Calculated properties

Task: estimate the PBE result for cubic SnKCsCl$_{6}$ [F-43m] (-1.6% [001] uniaxial strain).
Answer: ρ 2.889 g/cm³, average distance from each atom to its closest neighbor 2.748 angstrom, shortest Sn–X distance (X in the first shell) 2.470 angstrom, first-shell Sn bond distance (max.) 2.479 angstrom and avg. transverse strain ε$_{T}$ 0.546 %

Task: estimate the r²SCAN result for rhombohedral Mo$_{3}$Sb$_{2}$ [R-3m].
Answer: ρ 9.000 g/cm³, average distance from each atom to its closest neighbor 2.758 angstrom, lattice parameter a 5.794 angstrom and average Mo-site bond length (11 nearest neighbors) 2.849 angstrom

Q: What does PBEsol give for rhombohedral ordered In$_{0.2}$Al$_{0.8}$N [R-3m] (-2.25% (0001) biaxial strain)?
A: The average volume per atom is 8.8 A^3/atom.

Q: What does r²SCAN+rVV10 give for monoclinic ordered GeS$_{0.125}$Se$_{0.875}$ [Pm]?
A: The calculated band gap is 0.91 eV.

Q: What does PBE give for Zn4SSe2Te [I-4] (+0.75% uniaxial strain along [100])?
A: The calculated band gap is 1.13 eV.

Task: estimate the rev-vdW-DF2 result for trigonal SnTiS$_{4}$ [P-3m1].
Answer: enthalpy of formation -0.97 eV/atom

Task: estimate the PBE result for ScVGe4 [F222] (+1% biaxial strain in the (010) plane).
Answer: electronic DOS in a window of about ±0.2 eV centered on the Fermi energy 0.468 states/eV per atom, strain energy 2.718 meV atom⁻¹ and mean in-plane stress (negative in compression) 2.759 GPa

Q: What does RPBE give for Cu3Au-type CdPt$_{3}$?
A: The electronic DOS in a window of about ±0.2 eV centered on the Fermi energy is 0.959 states/eV per atom and the avg. Fermi velocity v$_{F}$ is 4.069 10⁵ m/s.

Task: estimate the PBE result for monoclinic ordered Hf$_{0.5}$Ti$_{0.5}$O$_{2}$ [C2/m] (C2/m-ordered, unlike-pair fraction 75%).
Answer: average volume per atom 13.0 A^3/atom

Q: What does PBE+D3(BJ) give for trigonal Ti$_{3}$Se$_{2}$Te$_{4}$ [P3m1] (+3% [11-20] uniaxial strain)?
A: The calculated band gap is 0.00 eV.

Q: What does PBEsol give for monoclinic GaInO$_{3}$ [Cm] (+1% [010] uniaxial strain)?
A: The CBM effective mass is 0.18 m_0.

Task: estimate the PBE+U result for trigonal VPbLiF$_{6}$ [P-31c].
Answer: average volume per atom 14.6 A^3/atom

Task: estimate the PBE+D3(BJ) result for rhombohedral bismuth monotelluride [R-3m].
Answer: average volume per atom 32.0 A^3/atom
As measured, BiTe (P-3m1) has a volume of 33.94 Å³/atom (diffraction).

Q: What does revTPSS give for monoclinic W$_{2}$TaN$_{3}$ [Cm] (remark: doubtful: it includes the strain energy of another functional's geometry)?
A: The enthalpy of formation is -0.50 eV/atom.

Q: What does PBE give for WMoO6 [Amm2] (+3.38% shear strain between [010] and [001]) (remark: doubtful)?
A: The hole eff. mass (directional harmonic avg.) is 1.609 m_0.

Q: What does PBE give for cubic Pd$_{7}$Li [Fm-3m]?
A: The calculated band gap is 0.00 eV.